| crystal | symmetry | system | method | CBM depth below vacuum [eV] | experimental value |
|---|---|---|---|---|---|
| (0001) rh-indium oxide surface | - | 9.7 Å thin film | HSE06 | 4.67 | In2O3 (Ia-3): electron affinity = 4.5 eV |
| (11-20) ordered Cd₀.₅Zn₀.₅O surface | P3m1 | 3.4 Å thin film | PBEsol | 4.45 | - |
| ZnO | F-43m | (110) surface, 11.5 Å film | PW91 | 4.97 | ZnO (P63mc): electron affinity = 4.5 eV |
| SbN (antimony nitride) | - | 2D form | PBE | 3.07 | - |
| α-GeSe | Pnma | sheet, 1 layer | LDA | 3.59 | GeSe (Pnma): electron affinity = 4.27 eV (ionisation energy less the band gap) |
| (11-20) ordered Rb₀.₅K₀.₅Cl surface | R-3m | 11.3 Å thin film | rSCAN | 1.03 | - |
| Sc3AlN4 | R-3m | (11-20) surface, 6.3 Å film | SCAN | 2.35 | - |
| (100) In₂AlAs₃ surface | I-4m2 | 4.2 Å thin film | r²SCAN | 3.53 | - |